First-principles data

* V6Ru7 (R-3m): GGA-PBEsol calculated band gap 0.00 eV
* tetragonal Ti<sub>2</sub>Cr intermetallic (I4/mmm): MACE-MPA-0 (machine-learned potential) bulk modulus 101 GPa
* MgCo4Zn3 (P4/mmm): r²SCAN magnetic moment 0.79 μB per atom
* PdNi2AuIn6 (Pm): SG4 calculated band gap 0.00 eV
* rhombohedral Ti<sub>3</sub>VCrN<sub>5</sub> (titanium vanadium chromium nitride) (R3m), +2% biaxial strain in the (0001) plane, other dimensions held: r²SCAN (remark: doubtful) energy relative to the unstrained cell 14.85 meV/atom, mean in-plane stress, positive in tension 12.29 GPa
* triclinic C<sub>24</sub>H<sub>12</sub>Cl<sub>4</sub>N<sub>4</sub>O<sub>2</sub>S<sub>8</sub> (P-1), at 1 GPa: r2SCAN+D3(BJ) lattice constant a 3.608 Å, lattice constant b 11.78 Å, lattice constant c 15.56 Å, density 2.020 g/cm³, mean distance to the nearest neighbour 1.304 Å, shortest distance from O to its first shell of neighbours 1.254 Å; vs measured: C24H12Cl4N4O2S8 (P-1): a = 3.757, b = 12.243, c = 15.804 Å (293.1 K, X-ray diffraction, on the paper's own axes)
* monoclinic CuK<sub>2</sub>Na<sub>2</sub>PdS<sub>4</sub> (Cm): r²SCAN formation energy -0.95 eV per atom
* 2H-NbS<sub>2</sub> (P6<sub>3</sub>/mmc), +2.25% biaxial strain in the (0001) plane: r2SCAN+D3(BJ) volume 19.8 Å³ per atom
* PtCuF4 (Immm): GGA-PBEsol magnetic moment 0.08 μB per atom
* InTe-II, -1.2% uniaxial strain along [111]: PET-OMAD-S (machine-learned potential) energy relative to the unstrained cell 0.468 meV/atom, uniaxial stress, positive in tension -0.429 GPa
* hexagonal U<sub>2</sub>Zr intermetallic (P6/mmm): OFR2 volume 20.0 Å³ per atom
* monoclinic C<sub>6</sub>H<sub>9</sub>TlF<sub>3</sub>NO (P2<sub>1</sub>/c): HSE06+D3(BJ) calculated band gap 4.91 eV
* monoclinic VMnSe<sub>5</sub> (vanadium manganese selenide) (P2<sub>1</sub>/m), on the lattice of NbMnSe5: rVV10 magnetic moment 0.57 μB per atom
* tetragonal Co<sub>2</sub>Pt<sub>2</sub>PdNi intermetallic (P4mm), +1.5% biaxial strain in the (001) plane, other dimensions held: PBEsol+SOC magnetic moment 0.91 μB per atom
* LaScAg2Cd2Sb4 (P3m1): SCAN (remark: doubtful: it includes the strain energy of another functional's geometry) formation energy -0.48 eV per atom
* monoclinic SbSe<sub>4</sub>Te (C2/m): rev-vdW-DF2 volume 27.0 Å³ per atom
* tetragonal Au<sub>2</sub>Ag<sub>2</sub>Ga intermetallic (P4/mbm), -1% uniaxial strain along [110]: GGA-PBEsol (remark: doubtful) energy relative to the unstrained cell 0.635 meV/atom
* Mg2Hg2Zn3S7 (Cm): evGW@r2SCAN calculated smallest direct gap 2.910 eV
* orthorhombic TaC (tantalum carbide) (Cmcm), on the lattice of TaB: r²SCAN mean distance to the nearest neighbour 2.069 Å, mean distance from the C site to its 2 nearest neighbours 2.174 Å
* monoclinic O<sub>4</sub>PtSi<sub>2</sub> (P2<sub>1</sub>/c), -3% uniaxial strain along [100]: r2SCAN+rVV10 electron effective mass 0.65 electron masses
* Cs3KF4 (R3m): HSE calculated band gap 6.96 eV
* monoclinic C<sub>4</sub>H<sub>6</sub>O<sub>2</sub> (P2<sub>1</sub>/c), at 6 GPa: r2SCAN+D4 volume 6.7 Å³ per atom; vs measured: C4H6O2 (P21/c) at ambient pressure: volume = 8.96 Å³/atom (180 K, diffraction)
* rhombohedral MgLa<sub>2</sub>HfO<sub>6</sub> (magnesium lanthanum hafnium oxide) (R-3): HSE volume 13.0 Å³ per atom
* orthorhombic Al<sub>3</sub>As<sub>2</sub>BSb<sub>2</sub> (Cmm2): vdW-DF-cx formation energy -0.05 eV per atom
* trigonal VSnPtS<sub>6</sub> (vanadium tin platinum sulfide) (P3m1): revTPSS magnetic moment 0.12 μB per atom
* monoclinic C<sub>4</sub>H<sub>7</sub>BrINS<sub>2</sub> (Cc), -4.5% uniaxial strain along [100]: HSE06+D3 lattice constant a 15.03 Å, lattice constant b 5.970 Å, lattice constant c 12.22 Å, density 2.441 g/cm³, mean distance to the nearest neighbour 1.389 Å, shortest distance from S to its first shell of neighbours 1.692 Å; vs measured: C4H7BrINS2 (Cc): a = 15.687, b = 5.807, c = 12.675 Å (293 K, X-ray diffraction, on the paper's own axes)
* Fe2Co3In (C2/m): PET-OMat-S (machine-learned potential) bulk modulus 148 GPa
* monoclinic C<sub>22</sub>F<sub>14</sub> (P2<sub>1</sub>/c), -2% biaxial strain in the (010) plane: rVV10 electron effective mass 2.27 electron masses
* tetragonal RuAl<sub>2</sub>B<sub>2</sub> (ruthenium aluminum boride) (P4/mbm): PBEsol+DMFT calculated band gap 0.00 eV
* moganite (SiO2) (C2/c), +1.5% uniaxial strain along [100]: r²SCAN volume 12.8 Å³ per atom; vs measured: unstrained SiO2 (C2/c): volume = 12.67 Å³/atom (298 K, diffraction)
* trigonal Ba<sub>3</sub>Nb<sub>2</sub>HfO<sub>9</sub> (barium niobium hafnium oxide) (P-3m1): SCAN calculated band gap 0.00 eV
* trigonal CGd<sub>2</sub>N<sub>2</sub>O<sub>2</sub> (P-3m1), +1.5% biaxial strain in the (0001) plane, other dimensions held: r²SCAN hole mass (harmonic mean over directions) 2.917 m_e, largest spin moment on one atom 6.924 μB, energy relative to the unstrained cell 5.327 meV/atom, mean in-plane stress, positive in tension 3.774 GPa